DFT results

* orthorhombic Al2 Cu1 [Immm]: GGA-PBEsol bulk elastic modulus 106 GPa; vs measured: Al2 Cu1 (I4/mcm): bulk modulus = 117 GPa (powder, equation of state fit)
* orthorhombic Ag3 La2 Pt4 Zn1 [C222]: SevenNet-l3i5 (machine-learned potential) (remark: without LO-TO splitting) maximum zone-center phonon frequency (no LO-TO splitting) 172 cm^-1
* Pb6Bi3IBr2 [C2/m]: r2SCAN meta-GGA E$_{f}$ -0.40 eV/atom
* AlB3P2As2 [P3m1]: DFT-LDA DOS near E$_{F}$ (about ±0.2 eV) 0.189 states/eV per atom
* monoclinic Co2 Ni1 Pd1 Zr2 [C2/m]: r2SCAN meta-GGA cell length a 8.456 Å, b lattice parameter 4.947 Å, lattice parameter c 4.982 Å, mass per unit volume 8.928 g cm⁻³, ⟨d$_{NN}$⟩ 2.591 Å, interaxial angle β in the conventional cell 123.8 °
* tetragonal Hf2 Nb1 Zn1 [P4/mmm]: HSE06 hybrid DFT atomic volume 19.4 Å³ per atom
* orthorhombic Ca1 Ge1 [Cmcm]: MACE-MPA-0 (machine-learned potential) atomic volume 24.9 Å³ per atom
* cubic Ga1 Mg1 Pd1 Y1 [F$\bar{4}$3m]: PET-MAD-S 1.6 (machine-learned potential) atomic volume 19.4 Å³ per atom
* trigonal ordered Mg$_{0.5}$Hg$_{0.5}$S [P3m1], uniaxial strain ε = +2.25% along [1$\bar{1}$00]: r2SCAN meta-GGA energy relative to the unstrained structure 1.889 meV atom⁻¹, axial stress under uniaxial loading (tensile positive) 1.127 GPa
* rhombohedral Eu1 Ni3 [R$\bar{3}$m]: DFT-LDA magnetization M 1.61 μ_B/atom
* tetragonal Ca1 Ir3 Sc2 [P4/mmm]: HSE06 hybrid DFT calculated band gap 0.00 eV
* Ga3AlN2Sb2 [Cmm2], on the lattice of Ga3AlN2As2: HSE06 hybrid DFT DOS near E$_{F}$ (about ±0.2 eV) 0.241 states/eV per atom